wurtzite-stannite Ag2HgSnSe4, Au-for-Hg substitution, 1 out of 4 by r2SCAN meta-GGA => substitution energy 1.0 eV
Ti2MnRh2AuAlGa (I212121) by PET-OMat-S (machine-learned potential) => shear modulus (Hill average) 63.95 GPa, Young's modulus (Hill average) 170.8 GPa, highest zone-centre vibration of the computed cell 344.6 cm⁻¹, energy of mixing from Ti2MnRh2AuGa2 and Ti2MnRh2AuAl2 in the P-4m2 structure -0.109 meV/atom, Poisson's ratio (Hill average) 0.335, longitudinal speed of sound in a polycrystal 5.258 km/s
YWN3 (Pmc21) by DFT (PBEsol) => energy of formation -1.1 eV per atom
YbCuAs2 (P4/nmm) by DFT (PBEsol) => volume 18 Å³ per atom [expt.: volume 17.98 Å³/atom (diffraction)]
Na2ThAg2Se4 (C2/m), (001) surface, 6.9 Å film by r2SCAN meta-GGA => electron affinity 2.2 eV
Zn3Cd2HgTe6 (Cm) by r2SCAN meta-GGA => energy of formation -0.5 eV per atom
SrZn3 (C2/m) by r2SCAN meta-GGA => shortest distance between two atoms 2.634 Å
Cd3Se2Te (Imm2) by DFT (PBEsol) => energy of formation -0.5 eV per atom
Li3PSe4 (Pmn21) by BLYP => volume 25 Å³ per atom
Zr5Ti4Ir4 (I4/m), (101) surface, 7.9 Å film by DFT (PBEsol) => density of states within about 0.2 eV of the Fermi level 1.152 states/eV per atom
Zr2CoGa (P21/m), Nb-for-Zr substitution (16-fold site), 1 out of 16 by HSE06 hybrid DFT (remark: doubtful: it includes the strain energy of another functional's geometry) => substitution energy 0.7 eV
La3Cu2Zn7 (C2/m), (100) facet, 13.2 Å slab by r²SCAN+SOC => density of states within about 0.2 eV of the Fermi level 0.582 states/eV per atom
TaCo2Ni (I-4m2), (100) facet, 9.0 Å slab by DFT-LDA => net moment 0.3 μB per atom
Na2RaAs2 (I4/mmm), Sn-for-As substitution, 1 out of 18 by r2SCAN meta-GGA => lattice constant a 4.813 Å, lattice constant c 12.33 Å, mean distance from the doped site to its nearest neighbour 2.670 Å, change in volume per atom 1.656 %
HfZr3NbN5 (I4mm), Se-for-N substitution (next to 4 Hf, 1 Nb and 1 Zr), 1 out of 25 by r²SCAN+D3(BJ)+SOC (remark: doubtful: it includes the strain energy of another functional's geometry) => substitution energy 4.4 eV
Ca2MnI6, S-for-I substitution in a sheet, 1 out of 24 by DFT (PBEsol) => substitution energy 1.0 eV
Ti2Rh3Cu, thin film exposing the (10-10) face, ~7 Å thick ({211} of the parent cubic lattice), outermost Cu replaced by Mn by DFT (PBEsol) => density of states within about 0.2 eV of the Fermi level 0.833 states/eV per atom, spin polarisation near the Fermi level -6.91 %, largest spin moment on one atom 3.969 μB
Hf2PSe (R3m), As-for-P substitution, dopant: As, 25% by SCAN+rVV10 => density of states within about 0.4 eV of the Fermi level 0.551 states/eV per atom
HfTiS4 (P21), (100) facet, 11.6 Å slab by TASK => theoretical smallest direct gap 1.073 eV
FePd9Ag2 (P4/mmm), neutral Fe-on-Ag antisite, 24-atom cell, from the pure elements by r²SCAN+rVV10 (remark: doubtful: it includes the strain energy of another functional's geometry) => defect formation energy -0.2 eV
HfW2MoSi7As (Amm2), pair arrangement: intermediate by r2SCAN meta-GGA (remark: doubtful: the reference from which the result counts may be unsound) => interaction energy of the pair (negative for attraction) 0.053 eV
MgRu2B2 (P4/mbm), Pt-for-Ru substitution, 1 out of 12 by r2SCAN meta-GGA => density of states within about 0.4 eV of the Fermi level 0.327 states/eV per atom
Hf2GaC (P63/mmc), In-for-Ga substitution, 1 out of 8 by N12 => density of states within about 0.4 eV of the Fermi level 0.314 states/eV per atom
ZnCoTe2O6 (P21/c) by N12 => largest spin moment on one atom 2.479 μB, energy of mixing from CoTeO3 and ZnTeO3 in the Pnma structure 2.323 meV/atom
RaCrS2 (P4/nmm), Cl-for-S substitution (6-fold site), 1 out of 16 by HSE12s => net spin moment of the cell 33 μB, largest spin moment on one atom 3.861 μB
ScIn (P4/mmm), neutral Sc-on-In antisite, 32-atom cell by WC => density of states within about 0.4 eV of the Fermi level 0.961 states/eV per atom
Pd5SnSe (P4/mmm), neutral Pd vacancy (12-fold site), 28-atom supercell, elemental reference states by DFT-LDA (remark: doubtful: it includes the strain energy of another functional's geometry) => defect formation energy 1.3 eV
CrPtNi3 (C2/m), (100) facet, 6.3 Å slab by r²SCAN+rVV10 => theoretical band gap 0.0 eV
AgH3NBr (P21/m), Pb-for-Ag substitution, 1 out of 8 by DFT-LDA => theoretical widest gap near the Fermi level 1.827 eV, theoretical gap between filled and empty levels 0.161 eV
Ti5Ni4P4 (P-1), neutral Ni-on-P antisite, 26-atom cell, from the pure elements by DFT (PBEsol) (remark: doubtful: it relaxed to a cell whose proportions differ from the given one's by over 8%) => defect formation energy 2.9 eV
CaNi2Cu4 (I4/mmm), (101) surface, 3.8 Å film by vdW-DF-cx (remark: doubtful) => density of states within about 0.2 eV of the Fermi level 0.828 states/eV per atom
CsCuF3 (P4/mbm) by PBEsol+D3 (remark: doubtful: it includes the strain energy of another functional's geometry) => energy of formation -2.1 eV per atom